Within PET-OMat-S (machine-learned potential), Zn substituting for Pd (9-fold site) in YPdAl [P31m] (1 in 9) (remark: doubtful: it relaxed to a cell whose proportions differ from the given one's by over 8%) is found to have a substitution energy of 1.22 eV.
Within PBE+D3(BJ), NbW3S4Se4 [Cm] is found to have an energy of mixing from WSSe and NbSSe in the Cm structure of 1.825 meV/atom.
Si4GeC3 [P1] was studied in PBEsol (remark: doubtful: the cell and its end members may not have kept one structure), where its energy of mixing from SiGe and SiC in the Cmc21 structure equals -9.957 meV/atom.
A (010) slab of TiVS2 (around 12 Å in thickness, indices relative to the ordered structure's axes) was studied in PBEsol, where its lattice constant a equals 3.256 Å, its lattice constant b equals 5.884 Å, its mean distance to the nearest neighbour equals 2.320 Å and its height between the outermost atoms equals 10.48 Å.
Within r²SCAN, Ta3Nb3CN2 [P3] is found to have a density of states within about 0.4 eV of the Fermi level of 0.312 states/eV per atom and an energy of mixing from TaNbN and TaNbC in the P31m structure of -25.24 meV/atom.
Within HSE06, the (11-20) facet of hexagonal-diamond Ge (6.0-Å-thick slab passivated with hydrogen) is found to have an electron affinity of 2.74 eV.
In the lab, Mn2V2O7 (alpha, triclinic, P-1) shows an ordered moment of 5.19 μB (single crystal, for Mn, 4 K, single-crystal neutron diffraction refinement). Within PBEsol, Mn2V2O7 [C2/m] is found to have a largest spin moment on one atom of 3.682 μB.
The (010) surface of BaGa2As2 [P21/c] (10.1 Å film) was studied in PBE0@PBE, where its calculated smallest direct gap equals 1.948 eV.
Within LDA, the (101) facet of epsilon-TiH2 [I4/mmm] (5.0 Å thick) is found to have a density of states within about 0.2 eV of the Fermi level of 0.700 states/eV per atom.
Al4NAs2Sb [Pmm2] was studied in r²SCAN, where its volume equals 20.2 Å³/atom.
Within PET-OMat-S (machine-learned potential), Ca3SiGe5 [R3] is found to have a shear modulus (Hill average) of 33.84 GPa, a Young's modulus (Hill average) of 83.31 GPa, a highest zone-centre vibration of the computed cell of 324.6 cm⁻¹, an energy of mixing from CaGe2 and CaSi2 in the P-3m1 structure of 6.018 meV/atom, a Poisson's ratio (Hill average) of 0.231 and a longitudinal speed of sound in a polycrystal of 4.883 km/s.
Within PBE, BeNi3Al2 [Cmmm] is found to have a density of states within about 0.4 eV of the Fermi level of 0.478 states/eV per atom.
Within optB86b-vdW, an As dopant on a Ge site (site 6 of 7) in Ge7Si5 [P3m1] (doped with 3.57% arsenic) (remark: doubtful) is found to have a net spin moment of the cell of 0.001 μB and a largest spin moment on one atom of 0.000 μB.
Within PBE, the (010) facet of ordered Ta0.5Nb0.5Al3 [C2/m] (9.6 Å thick) is found to have a density of states within about 0.2 eV of the Fermi level of 0.451 states/eV per atom.
The (11-20) facet of CuAl [R-3m] (8.2 Å thick) was studied in LDA (remark: doubtful), where its density of states within about 0.2 eV of the Fermi level equals 0.480 states/eV per atom.
The neutral As vacancy in ordered NbAs0.5P0.5 [Imm2] (36-atom host supercell) was studied in PBE, where its density of states within about 0.4 eV of the Fermi level equals 0.408 states/eV per atom.
An Ag dopant on a Ni site in NiMg [Pm-3m] (1-in-16 replacement) was studied in PBEsol, where its density of states within about 0.4 eV of the Fermi level equals 0.493 states/eV per atom.
monoclinic NaOH was studied in PBE, where its calculated widest gap near the Fermi level equals 3.167 eV and its calculated gap between filled and empty levels equals 3.167 eV.
A Fe dopant on a Co site in CoSe [P-3m1] (1-in-18 replacement) was studied in r²SCAN (remark: doubtful), where its density of states within about 0.4 eV of the Fermi level equals 0.776 states/eV per atom.
BiSb3Se3Te3 [Cm] was studied in LDA (remark: doubtful: it includes the strain energy of another functional's geometry), where its energy of mixing from Sb4Se3Te3 and Bi4Se3Te3 in the C2/m structure equals -0.919 meV/atom.
The neutral O vacancy (site 1 of 2) in SiO2 [P213] (Si-rich environment, 24 atoms per supercell) was studied in PBE, where its defect formation energy equals 1.07 eV.
As measured, AlN (F-43m) has a smallest direct gap of 5.93 eV (film, spectroscopic ellipsometry). Within HSE06@PBE, AlN [P-6m2] is found to have a calculated smallest direct gap of 3.162 eV.
Within PBE, the (11-20) facet of SnGe2 [P3m1] (6.3-Å-thick slab passivated with hydrogen) is found to have an electron affinity of 3.59 eV.
Mg2LaNi [Cmcm] was studied in LDA (remark: doubtful: it includes the strain energy of another functional's geometry), where its energy of formation equals -0.23 eV/atom.